rock-salt silver bromide | PBEsol | cell length a 5.673 Å | ρ 6.832 g cm⁻³ | mean nearest-neighbour (NN) spacing 2.836 Å | average distance d_avg from Ag to the 6 nearest atoms 2.836 Å; vs expt.: a = 5.77 Å (sodium chloride structure, 298 K), density 6.47 g/cm³ (single crystal, 293 K)
alpha-quartz SiO2 in P3121, -1% biaxial strain in the (0001) plane | PBEsol | cell length a 4.909 Å | c lattice constant 5.464 Å | ρ 2.625 g cm⁻³ | mean nearest-neighbour (NN) spacing 1.620 Å | minimum distance from Si to its nearest neighbors 1.620 Å | longest center-to-vertex distance in the Si coordination polyhedron 1.625 Å; vs expt.: unstrained SiO2 (alpha-quartz, P3121): a = 4.92, c = 5.403 Å (powder XRD); unstrained SiO2 (α-quartz (low quartz), P3121): density 2.65 g/cm³